DFT results

Measurements on PtS (P42/mmc) find a volume of 18.36 Å³/atom (diffraction). At the rev-vdW-DF2 level, PtS (P42/mmc) shows an average volume per atom of 18.9 Å³ per atom.

According to DFT-LDA, tetragonal MgLi2TiSe4 (I-4, no. 82) has an average volume per atom of 23.4 Å³ per atom.

Experimentally, unstrained Cu2O (Pn-3m) has a volume of 12.97 Å³/atom (diffraction). At the MS0 level, cuprite Cu2O (-3% [110] uniaxial strain) shows an average volume per atom of 12.9 Å³ per atom.

According to PET-OMat-S (machine-learned potential), orthorhombic Cu6SnWSe4S4 (Imm2, no. 44) (biaxial ε∥ = +0.8%, (010) plane) has an average volume per atom of 21.7 Å³ per atom.

According to PET-MAD-S 1.6 (machine-learned potential), rhombohedral ZnCd4S2Te3 (R3m, no. 160) has an average volume per atom of 29.7 Å³ per atom.

At the PET-OMat-S (machine-learned potential) level, rhombohedral NaLi2BiI6 (R3, no. 146) (biaxial ε∥ = +1.5%, (0001) plane) shows an average volume per atom of 37.5 Å³ per atom.

At the DFT (PBEsol) level, tetragonal Sc8Zr2ZnHg (I4/mmm, no. 139) (+1% [110] uniaxial strain) shows an average volume per atom of 22.1 Å³ per atom.

In experiments on LaCoGe (P4/nmm), the volume is 20.60 Å³/atom (diffraction). According to HSE06 hybrid DFT, tetragonal LaCoGe (P4/nmm, no. 129) (remark: doubtful) has an average volume per atom of 22.1 Å³ per atom.

According to DFT (PBEsol), trigonal Fe7Al2 (P-3m1, no. 164) (biaxial ε∥ = +1.2%, (0001) plane) has an average volume per atom of 11.6 Å³ per atom.

According to HSE06 hybrid DFT, FrCoF6 (R-3) has an average volume per atom of 19.1 Å³ per atom.

In experiments on SbF3 (Ama2), the volume is 16.76 Å³/atom (diffraction). At the rVV10 level, SbF3 (Ama2) shows an average volume per atom of 15.8 Å³ per atom.

At the SCAN+rVV10 level, monoclinic Nb2VAl3 (C2/m, no. 12) shows an average volume per atom of 15.7 Å³ per atom.

At the DFT (PBEsol) level, A15 V3Ga shows an average volume per atom of 13.2 Å³ per atom.

At the r2SCAN meta-GGA level, tetragonal Sc2RuCo (P4/mmm, no. 123) shows an average volume per atom of 15.6 Å³ per atom.

At the DFT (PBEsol) level, V6SnGe (Pm-3) shows an average volume per atom of 13.9 Å³ per atom.

At the r2SCAN meta-GGA level, monoclinic La2Al2Se3S (Pm, no. 6) shows an average volume per atom of 23.8 Å³ per atom.